Formula  Symmetry  System  expt.  Functional  V/N [A^3/atom]
LaHfSbO6  P312, No. 149  -  -  HSE06  14.3
CdGa2GeAs4  I-42m, No. 121  -  -  r²SCAN-L  24.3
Ga2Se2Te  I41md, No. 109  (100)-plane biaxial strain: +0.5%  unstrained Ga2Se2Te (I41md): volume = 28.26 Å³/atom (diffraction)  MS-PBEl  30.4
TaNb3As2Bi2  Cm  -  -  PET-MAD-S 1.6 (machine-learned potential)  20.1
Sr2Cu2MgO2Se2  I4/mmm, No. 139  pressurized to 4 GPa  -  GGA-PBEsol  15.6
cubic LaMn7O12  -  pressurized to 4 GPa  -  r²SCAN  10.2
C4H3BrN2  P21/c, No. 14  pressurized to 4 GPa  C4H3BrN2 (P21/c) at ambient pressure: volume = 12.61 Å³/atom (193 K, diffraction)  PET-OMat-S+D3(BJ) (machine-learned potential)  10.1
Zn3Ga2Se6  R3, No. 146  -  -  PET-MAD-S 1.6 (machine-learned potential)  24.0
Sn8S4SeTe3  C2/m  -  -  GAM  31.5
FePO4  I41/a, No. 88  pressurized to 6 GPa  FePO4 (P3121) at ambient pressure: volume = 13.66 Å³/atom (293 K, diffraction)  r²SCAN  8.9
L10 TiIr  -  -  volume = 14.74 Å³/atom (diffraction)  r²SCAN+rVV10  14.8
TiNbRu2Co2  Imm2, No. 44  -  -  MACE-MPA-0 (machine-learned potential)  14.0
Nb3Co8Pt  P3m1, No. 156  pressurized to 12 GPa  -  PET-OMat-S (machine-learned potential)  11.9
NaCl-type InAs  -  pressurized to 3 GPa  InAs (F-43m) at ambient pressure: volume = 27.79 Å³/atom (diffraction)  LAK  23.2
Ti6Co5Ir  Immm, No. 71  -  -  PET-OMat-S (machine-learned potential)  13.7
Zn7CuO8  P4/mmm, No. 123  -  -  r²SCAN  9.7
LaAuGa6  P4/mmm, No. 123  -  -  r²SCAN  19.7
antiperovskite Sr3GeO  Pnma, No. 62  (001)-plane biaxial strain: +1.5%  unstrained Sr3GeO (Pnma): volume = 25.73 Å³/atom (diffraction)  GGA-PBEsol  25.7
Ti2Tl3  Fdd2, No. 43  -  -  PET-OMat-S (machine-learned potential)  22.1
NbRh2  I4/mmm, No. 139  -  -  AM05  14.8
CClN  I4mm, No. 107  -  CClN (Pmmn): volume = 21.63 Å³/atom (diffraction)  vdW-DF3-opt2  22.4
Co2Pt5Ni3  C2/m, No. 12  (001)-plane biaxial strain: +0.8%  -  EAM (force field)  12.8
TiMoPtSi3  Amm2, No. 38  -  -  GGA-PBEsol  14.3
Cd5MgS3Te3  Cm  -  -  HSE06  29.6
Y2Ag2HfZrS8  C2/m  -  -  GGA-PBEsol  22.6
TiCo  Pnma, No. 62  -  -  HSE06  12.9
MnCoB2  Pmc21, No. 26  pressurized to 8 GPa  -  PET-OMat-S (machine-learned potential)  7.8
1T-TiTe2  P-3m1  -  volume = 26.76 Å³/atom (diffraction)  LDA  24.3
LaFCl2  P63/mmc  -  -  r²SCAN+D3(BJ)  23.9
Mg2AgCl5  Cmcm, No. 63  -  -  PBE0-1/3  23.1
NiCo6Ag  P4/mmm, No. 123  -  -  LDA  10.8
MnB4  Immm, No. 71  -  MnB4 (C2/m): volume = 7.33 Å³/atom (diffraction)  optB88-vdW  7.4